First-principles data

## HgBa2CuO4 (space group P4/mmm)
DFT-LDA results
remark: without LO-TO splitting
highest zone-center phonon frequency: 630 cm⁻¹

## hexagonal ordered W0.5Mo0.5O2 (space group P-6m2), (0001) in-plane biaxial strain of -3%, no out-of-plane cell relaxation
PET-OMat-S+D3(BJ) (machine-learned potential) results
remark: without LO-TO splitting
highest zone-center phonon frequency: 775 cm⁻¹

## PdCuSn2 (space group Pnnm)
MACE-MPA-0 (machine-learned potential) results
remark: without LO-TO splitting
highest zone-center phonon frequency: 207 cm⁻¹

## tetragonal NiCo2PtAl2 (space group P-4m2)
EAM (force field) results
remark: doubtful: it relaxed to a cell whose proportions differ from the given one's by over 8%; without LO-TO splitting
highest zone-center phonon frequency: 371 cm⁻¹

## trigonal NbMo3N4 (space group P-3m1)
PET-OMAD-S (machine-learned potential) results
remark: without LO-TO splitting
highest zone-center phonon frequency: 612 cm⁻¹

## marcasite FeTe2 (space group Pnnm), uniaxially strained by -1% along [010]
GGA-PBE results
remark: without LO-TO splitting
highest zone-center phonon frequency: 265 cm⁻¹

## InAl2BP4 (space group P3m1), -0.75% uniaxial strain along [0001]
GFN1-xTB (tight binding) results
remark: without LO-TO splitting
highest zone-center phonon frequency: 648 cm⁻¹

## wurtzite GaSb (space group P63mc), (0001) in-plane biaxial strain of +1%, no out-of-plane cell relaxation
PET-OMAD-S+D3(BJ) (machine-learned potential) results
remark: without LO-TO splitting
highest zone-center phonon frequency: 219 cm⁻¹
experiment: unstrained GaSb (zinc blende, F-43m): highest zone-centre phonon = 225.6 cm⁻¹ (Raman scattering)